Computed values

At the r2SCAN+rVV10 level, antimony telluroiodide (SbTeI) in P3m1 shows a static dielectric constant of 35.8. At the r²SCAN level, Sr₂AgO₃ in Immm shows a volume of 15.7 Å³/atom. According to GGA-PBE, BePt₂GdSi in I4mm has a formation energy of -0.96 eV/atom. At the GGA-PBE level, silver(I) selenide (Ag₂Se) in R32 shows a theoretical band gap of 1.76 eV. When Ag2Se (P212121) is measured, the band gap is 0.08 eV (293 K). At the r2SCAN0 level, CsBF4 in I41/amd shows a theoretical least direct gap of 11.51 eV, a density of 3.60 g/cm³ and an energy above competing phases of -248 meV/atom. When CsBF4 (barite type, Pnma) is measured, the density is 3.305 g/cm³. At the r2SCAN+rVV10 level, AlRbGe₂O₆ in P1 shows a magnetic moment of 0.00 μB/atom. According to r²SCAN, GdMg2Ag4 in I4/mmm has a density of 7.59 g/cm³, a cohesive energy of 2.93 eV/atom and a states at Fermi level of 0.50 per eV per atom. At the r²SCAN level, Na₂CdC₂O₆ in R3̄ shows a bulk modulus of 68 GPa. At the r²SCAN level, LuTlF₆ in R3̄ shows a formation energy of -3.13 eV/atom. According to r2SCAN+rVV10, BaK₂I₄ in Cc has a formation energy of -1.86 eV/atom. According to HSE06, PtCs₂H₂ in I4/mmm has a theoretical band gap of 2.35 eV. At the r²SCAN level, P₂TeO₄F₆ in Fdd2 shows an electronic permittivity by r2SCAN of 2.16. According to GGA-PBE, Ga₄Hf in P4/nmm has a bulk modulus of 89 GPa. According to HSE06, In₂SrP₂ in P6₃/mmc has a theoretical band gap of 1.02 eV. At the r²SCAN level, TcAsP₃ in P1̄ shows a formation energy of -0.40 eV/atom. According to r²SCAN, MgBa₃S₄ in I4̄3m has a magnetic moment of 0.00 μB/atom. According to r²SCAN, FeNdGe₃ in I4mm has a volume of 18.6 Å³/atom. At the a Pourbaix diagram (r2SCAN+rVV10, with tabulated energies of ions and oxides) level, defect chalcopyrite mercury indium selenide shows a largest share of its atoms other than O and H that dissolve or leave as gas at pH 1 from −0.7 to 0.7 V of 86 %, a volume of the solids with oxygen that it turns into where it is least stable at pH 1 from −0.7 to 0.7 V, over its own of 0.0 and a largest driving force to decompose in water at pH 1 from −0.7 to 0.7 V of 0.58 eV per atom. At the r²SCAN level, RbRuOF4 in P4/mmm shows a volume of 17.5 Å³/atom. At the HSE06 level, MnP-type ruthenium monophosphide shows a formation energy of -0.80 eV/atom. At the r²SCAN level, NbIrSn in F-43m shows a magnetic moment of 0.00 μB/atom. According to r2SCAN+U, FeB3O6 in P63/m has an energy above competing phases of 60 meV/atom. At the r2SCAN+rVV10 level, NbCoTe₂ in P2₁/c shows a magnetic moment of 0.00 μB/atom. At the GGA-PBE level, NaSrBi in F-43m shows a volume of 39.5 Å³/atom.